LDA run on KCuC2 [P4/mmm, #123] (remark: without LO-TO splitting) finished: highest-frequency Γ mode without LO–TO splitting = 2001 cm^-1 [experimental value: KCuC2 (P42/mmc): highest zone-centre phonon = 1959 cm⁻¹ (powder, Raman)]
PBEsol run on Cd3In2GaP3Se3 [Cm], at 2 GPa (remark: without LO-TO splitting) finished: highest-frequency Γ mode without LO–TO splitting = 361 cm^-1
PBEsol run on SrPtGe3 [I4mm, #107], +2.4% uniaxial strain along [001] (remark: without LO-TO splitting) finished: highest-frequency Γ mode without LO–TO splitting = 224 cm^-1
HSE06 run on SrNi2As2 [I4/mmm, #139], +3% biaxial strain in the (100) plane, other dimensions held (remark: without LO-TO splitting) finished: highest-frequency Γ mode without LO–TO splitting = 226 cm^-1
r2SCAN run on Mg6S5Se [C2/m, #12] (remark: without LO-TO splitting) finished: highest-frequency Γ mode without LO–TO splitting = 362 cm^-1
PBEsol run on Mo2NbSb [P42/mmc, #131] (remark: without LO-TO splitting) finished: highest-frequency Γ mode without LO–TO splitting = 299 cm^-1
EAM (force field) run on Ta4W [R-3m, #166], -3% uniaxial strain along [11-20] (remark: without LO-TO splitting) finished: highest-frequency Γ mode without LO–TO splitting = 164 cm^-1
r2SCAN run on TiSe2 [Pbcn, #60], -0.8% biaxial strain in the (001) plane (remark: without LO-TO splitting) finished: highest-frequency Γ mode without LO–TO splitting = 321 cm^-1
rVV10 run on NiO2F2 [P-1, #2], +2.4% uniaxial strain along [010] (remark: without LO-TO splitting) finished: highest-frequency Γ mode without LO–TO splitting = 1186 cm^-1
r2SCAN run on CdHg2Zn2Se5 [I-4m2, #119], +1% biaxial strain in the (001) plane (remark: without LO-TO splitting) finished: highest-frequency Γ mode without LO–TO splitting = 210 cm^-1
HSE06 run on Nb2AuC [R-3m, #166], +1.5% biaxial strain in the (10-10) plane (remark: without LO-TO splitting) finished: highest-frequency Γ mode without LO–TO splitting = 671 cm^-1
HSE06 run on LiNi2P2 [I4/mmm], +1.5% biaxial strain in the (001) plane (remark: without LO-TO splitting) finished: highest-frequency Γ mode without LO–TO splitting = 505 cm^-1
HSE06 run on MnPt5 [Cmmm, #65] (remark: without LO-TO splitting) finished: highest-frequency Γ mode without LO–TO splitting = 220 cm^-1
PBEsol run on ScZrGe4 [F-43m, #216] (remark: without LO-TO splitting) finished: highest-frequency Γ mode without LO–TO splitting = 247 cm^-1
SevenNet-l3i5 (machine-learned potential) run on ZrAuGe2 [P4/nmm, #129] (remark: without LO-TO splitting) finished: highest-frequency Γ mode without LO–TO splitting = 197 cm^-1
PBEsol run on Sc2AlGaN4 [C2/m] (remark: without LO-TO splitting) finished: highest-frequency Γ mode without LO–TO splitting = 661 cm^-1
PET-OMAD-S+D3(BJ) (machine-learned potential) run on SO2 [Aea2, #41], at 3 GPa (remark: without LO-TO splitting) finished: highest-frequency Γ mode without LO–TO splitting = 1262 cm^-1 [experimental value: SO2 (Aea2) at ambient pressure: highest zone-centre phonon = 1322 cm⁻¹ (infrared absorption)]
PBEsol run on BaWSe4 [I41/amd, #141] (remark: without LO-TO splitting) finished: highest-frequency Γ mode without LO–TO splitting = 318 cm^-1
PET-OMAD-S (machine-learned potential) run on HgO [R3m, #160] (remark: without LO-TO splitting) finished: highest-frequency Γ mode without LO–TO splitting = 290 cm^-1
r2SCAN run on α-Bi2O3, +1.6% biaxial strain in the (001) plane (remark: without LO-TO splitting) finished: highest-frequency Γ mode without LO–TO splitting = 547 cm^-1
PBEsol run on MgMnNi4Au2N2 [I4/mmm, #139] (remark: not the ground state; without LO-TO splitting) finished: highest-frequency Γ mode without LO–TO splitting = 625 cm^-1
MACE-MPA-0 (machine-learned potential) run on Y2Ga [I4/mcm, #140] (remark: without LO-TO splitting) finished: highest-frequency Γ mode without LO–TO splitting = 140 cm^-1
r2SCAN run on MnFe2Co3 [P4/mmm, #123] (remark: without LO-TO splitting) finished: highest-frequency Γ mode without LO–TO splitting = 325 cm^-1
r2SCAN run on BeCu2Cl4 [I-42m, #121], at 16 GPa (remark: without LO-TO splitting) finished: highest-frequency Γ mode without LO–TO splitting = 628 cm^-1
MACE-MPA-0 (machine-learned potential) run on MoFe3Si2 [P4/mmm, #123], +1.6% uniaxial strain along [001], other dimensions held (remark: without LO-TO splitting) finished: highest-frequency Γ mode without LO–TO splitting = 293 cm^-1
HSE06 run on Ca3Cd2Cu2As4 [P-3m1, #164], on the lattice of Ca3Mg2Cu2As4 (remark: without LO-TO splitting) finished: highest-frequency Γ mode without LO–TO splitting = 246 cm^-1
r2SCAN run on Rb2MnF4 [I4/mmm, #139] (remark: not the ground state; without LO-TO splitting) finished: highest-frequency Γ mode without LO–TO splitting = 381 cm^-1
r2SCAN+rVV10 run on Si2Te [Cmcm], at 4 GPa (remark: without LO-TO splitting) finished: highest-frequency Γ mode without LO–TO splitting = 523 cm^-1
PBEsol run on In3AsSb2 [P3m1, #156] (remark: without LO-TO splitting) finished: highest-frequency Γ mode without LO–TO splitting = 202 cm^-1
r2SCAN run on GaAl4P2As3 [I-4m2], +0.75% uniaxial strain along [110] (remark: without LO-TO splitting) finished: highest-frequency Γ mode without LO–TO splitting = 438 cm^-1
BEEF-vdW run on SrNiZnGa [R3m, #160] (remark: without LO-TO splitting) finished: highest-frequency Γ mode without LO–TO splitting = 212 cm^-1
PET-OMat-S (machine-learned potential) run on Mg3VO4 [P2/c], -1.2% biaxial strain in the (100) plane (remark: without LO-TO splitting) finished: highest-frequency Γ mode without LO–TO splitting = 570 cm^-1